Formula & Symmetry & Case & Theory & Remark & Cell volume per atom [Å^3/atom] & observed \\
\hline
K2ZrTaO6 & Fm-3m & (001) plane strained biaxially by +1.5% & SevenNet-l3i5 (machine-learned potential) & - & 14.4 & - \\
WMnFeGa & P-43m & - & r2SCAN meta-GGA & - & 12.5 & - \\
HfPtO4 & Cmmm & relaxed from Cmmm & rev-vdW-DF2 & - & 11.8 & - \\
CuInSn & F-43m & -1% uniaxial strain parallel to [100] & DFT (PBEsol) & - & 21.0 & - \\
InGaPAs & Pmm2 & - & PET-OMAD-S (machine-learned potential) & - & 24.0 & - \\
LaSc3As4S4 & Pm & - & DFT (PBEsol) & - & 19.3 & - \\
ordered Hf0.5Ti0.5O2 & Pm & - & HSE06 hybrid DFT & - & 10.2 & - \\
TlF & Fm-3m & - & r2SCAN meta-GGA & - & 21.5 & TlF (Pma2): volume = 20.52 Å³/atom (diffraction) \\
Rb2Ag2HfSe4 & C222 & - & PET-MAD-S 1.6 (machine-learned potential) & - & 30.2 & - \\
KTaN2 & Fd-3m & - & DFT-LDA & - & 21.1 & - \\
Zr4TiC2Se & P-6m2 & - & MACE-MPA-0 (machine-learned potential) & - & 17.1 & - \\
ZnSbSe2I & C2/m & - & SevenNet-0 (machine-learned potential) & doubtful: it relaxed to a cell whose proportions differ from the given one's by over 8% & 29.4 & - \\
ordered Si0.5Sn0.5 & F-43m & - & r2SCAN meta-GGA & - & 27.2 & - \\
BaMnOsO6 & P312 & - & PET-OMat-S (machine-learned potential) & - & 15.2 & - \\
spinel MgCo2O4 & - & - & DFT (PBEsol) & - & 9.5 & - \\
MgScRhPt & F-43m & - & HSE06 hybrid DFT & - & 15.9 & - \\
wolframite-type MnMoO4 & - & - & DFT (PBEsol) & not the ground state & 10.9 & MnMoO4 (C2/m): volume = 14.23 Å³/atom (diffraction) \\
HgInTeI & P3m1 & (0001) plane strained biaxially by +0.8% & rVV10 & - & 38.1 & - \\
Gd3S2F4 & I4/mmm & -3% uniaxial strain parallel to [001] & DFT (PBEsol) & - & 15.9 & - \\
LiTiPt6 & P4/mmm & - & PET-OMat-S (machine-learned potential) & - & 14.9 & - \\
Y4In2O & P21/m & - & MACE-MPA-0 (machine-learned potential) & - & 26.5 & - \\
Nb2Se & P4/nmm & (001) plane strained biaxially by +1% & HSE06+D3(BJ) & - & 17.5 & unstrained Nb2Se (C2/m): volume = 18.51 Å³/atom (diffraction) \\
Mg5SnS4Te2 & P3m1 & - & MACE-MPA-0+D3(BJ) (machine-learned potential) & - & 27.8 & - \\
Ti3Ru2Ga3 & P-62m & - & r2SCAN meta-GGA & - & 15.6 & - \\